DFT results

1. TiIrCo4 (F-43m), under uniaxial strain of -1.2% in the [001] direction: PBEsol+DMFT largest long-lived d-shell local moment in the paramagnetic state 0.598 μB, largest equal-time local magnetic moment of any d shell 1.604 μB, mass enhancement m*/m 1.792
2. WSnPt2S8 (C2/m): PBEsol enthalpy of formation -0.37 eV/atom
3. Rh5CuAl6 (Cmmm): HSE12 V/N 13.1 Å^3/atom
4. Pd4Ag2AlZn (P4/mmm): PET-MAD-S 1.6 (machine-learned potential) V/N 15.1 Å^3/atom
5. bismuth selenobromide (P63mc): HSE06+D3 calculated minimum direct band gap 2.038 eV, shear modulus (VRH average) 9.57 GPa, polycrystalline Young's modulus (Hill) 23.90 GPa, stiffness matrix element C11 54.33 GPa, stiffness matrix element C12 17.85 GPa, stiffness matrix element C13 6.05 GPa [experiment: BiSeBr (Pnma): smallest direct gap 1.54 eV (film, room-temperature photoluminescence peak)]
6. O'3-sodium nickel oxide, (001) plane strained biaxially by +0.75%: r²SCAN maximum local spin moment 0.854 μB, strain energy 0.950 meV/atom, mean biaxial stress (tension positive) 2.230 GPa [experiment: unstrained NaNiO2 (monoclinic Jahn-Teller distorted layered structure, C2/m): ordered moment 1 μB (powder, for Ni, neutron diffraction)]
7. magnesite (magnesium carbonate): PBE0@PBE calculated band gap 7.97 eV
8. Mg2AgO6Cl (R3): SevenNet-l3i5 (machine-learned potential) (remark: doubtful: it relaxed to a cell whose proportions differ from the given one's by over 8%) enthalpy of formation -0.74 eV/atom
9. SiO2 (Cc), +1.5% shear strain between [010] and [001]: HSE06+BSE binding energy of the lowest zero-momentum exciton 1.370 eV, real part of the complex refractive index at 589 nm with excitonic effects 1.535 [experiment: unstrained SiO2 (tridymite, Cc): refractive index 1.47 (at 589 nm, average over directions); unstrained SiO2 (α-quartz, P3121): exciton binding energy 0.6 eV (single crystal, approximate, absorption edge minus first exciton peak)]
10. HfZrSeO5 (Pm): rev-vdW-DF2 CBM effective mass 0.54 m₀
11. Mn2FeAs (F-43m), under uniaxial strain of +0.5% in the [111] direction: SevenNet-0 (machine-learned potential) strain energy 0.111 meV/atom, uniaxial stress (+ tensile, − compressive) 0.607 GPa
12. SnRe2S5Te (P3m1): SevenNet-0 (machine-learned potential) (remark: doubtful: it includes the strain energy of another functional's geometry) enthalpy of formation -0.13 eV/atom